formula	space group	theory	mean atomic volume [Å3/atom]	measured
HfZrGe2O8	I-4	PBE	10.7	-
ZnTe	F-43m	PBE	29.3	volume 28.22 Å³/atom (diffraction)
Hf2Zr4CN5	C2/m	PET-MAD-S 1.6 (machine-learned potential)	12.1	-
Cs2ClI	P4/mmm	r2SCAN	52.2	-